Simulation summary

| Formula | Symmetry | System | Functional | Remark | Result | measured |
|---|---|---|---|---|---|---|
| AcNiGe2 | Pmmn | (011) surface, no spin | DFT (r2SCAN) | - | electron work function 3.91 eV | - |
| SrCa2Sb2 | P-3m1 | - | a fit to the RPA's screening (on r2SCAN's bands) | - | screening parameter 1.11 Å⁻¹ | - |
| rock-salt RbH | Fm-3m | - | DFT (r2SCAN) | - | V/N 27.1 Å³ per atom | volume = 27.50 Å³/atom (diffraction) |
| HfO2: polar orthorhombic HfO2 with 1 La and 2 O added, and 1 Hf removed, in charge state −1, structure 5f8e46 | - | - | Our DFT code (PBEsol) | - | net change in energy since the start 1.40 eV | - |
| SrSbF5 | Pbcm | - | DD-RSH-CAM with spin-orbit coupling | - | calculated DD-RSH-CAM minimum direct gap minus fundamental gap 0.19 eV | - |
| Sr(HSeO3)2 | #2 | - | DD-r2SCANH with spin-orbit coupling | - | offset of the lowest direct gap above the band gap computed with DD-r²SCANH 0.09 eV | - |
| ScBe3AlC3 | #11 | - | hybrid DFT (HSE06) | - | calculated energy band gap 0.69 eV | - |
| PrSmThAl4 | #59 | - | DFT (r2SCAN) | 4f moments left out | largest atomic magnetic moment 0.19 Bohr magnetons; μ_0M_s 0.07 T; magnitude of the spin polarisation of the Fermi-level density of states 37 %; FM stabilisation energy against the most favourable competing order 22 meV per magnetic atom | - |
| LiBr·H2O | #38 | - | DFT (r2SCAN) | - | V/N 15.0 Å³ per atom | LiH2BrO (Cmcm): volume = 12.80 Å³/atom (diffraction) |
| SnS, doped with 10^18.56 cm⁻³ Na, grown at 300 °C with anion share 1 | - | - | VASP (PBEsol with hybrid band edges) | - | log10 of the hole concentration in cm⁻³ 18.61; supersaturation expressed as a chemical potential difference -0.274 eV | - |
| NaCuO2 | #63 | face: (0 1 0) | r2SCAN, with faces that a learned potential relaxed and DFT didn't | - | energy of formation of a 5 nm nanocrystal based on surface slabs optimised with an ML potential instead of DFT -1.059 eV atom⁻¹ | - |
| CsLiSO4 | #62 | - | DFT (r2SCAN) | - | E_form -2.06 eV atom⁻¹ | - |
| Ba dopant in Al10Ga26N36 | - | - | VASP (PBE+U) | - | defect level above the VBM 1.391 eV; activation energy for hole capture 0.511 eV; common logarithm of the hole capture coefficient Ch -11.4 cm³/s; radiative capture coefficient Cn 0.131 10⁻¹³ cm³/s | - |
| TmNi2Ge2 | I4/mmm | - | DFT (r2SCAN) | - | mass density 9.24 g/cc; energy above the convex hull of competing phases -33 meV per atom; electronic density of states at the Fermi level N(EF) 0.59 per eV per atom | - |
| Ti3Mo2Ga3 | P63/mcm | - | DFT (r2SCAN) | - | mass density 7.06 g/cc; E_coh per atom 4.62 eV atom⁻¹; electronic density of states at the Fermi level N(EF) 0.462 per eV per atom | - |
| CaGeCl6 | P312 | - | vdW-DF-cx | - | V/N 28.2 Å³ per atom | - |
| CuGaSe2, doped with 10^19 cm⁻³ Be, grown at 490 °C with anion share 1 and copper share 1 | - | - | VASP (PBEsol with hybrid band edges) | - | log10 of the hole concentration in cm⁻³ 17.23; acceptor energy level 0.0578 eV; supersaturation expressed as a chemical potential difference -0.177 eV | - |
| Ti3As2S6 | #166 | (0001) surface plane | BEEF-vdW, on RPBE's structures | - | H adsorption energy (BEEF-vdW) 0.33 eV | - |
| OV⁰ (3C-SiC host, strain in %: +0.2, +0.2, −1) | - | - | ΔSCF r2SCAN with Berry-phase dipoles | - | z-axis Stark dipole moment -0.611 D | - |
| Th3P4 | #220 | - | DFT (r2SCAN) | - | G 60 GPa; modulus of elasticity 153 GPa | - |
| DyNi2Si | #62 | without spin polarization | DFT (r2SCAN) | - | E_form -0.74 eV atom⁻¹ | - |
| Y5AgSn3 | #193 | - | DFT (r2SCAN) | - | largest atomic magnetic moment 0.23 Bohr magnetons; μ_0M_s 0.08 T; magnitude of the spin polarisation of the Fermi-level density of states 1 %; FM stabilisation energy against the most favourable competing order 3 meV per magnetic atom | - |
| PdAu | #51 | (011) surface plane | DFT (r2SCAN) | - | electron work function 5.33 eV | - |
| Cu2O, doped with 10^17.5 cm⁻³ Mg, grown at 1100 °C with anion share 0.8 | - | - | VASP (PBEsol with hybrid band edges) | - | acceptor energy level 0.145 eV | - |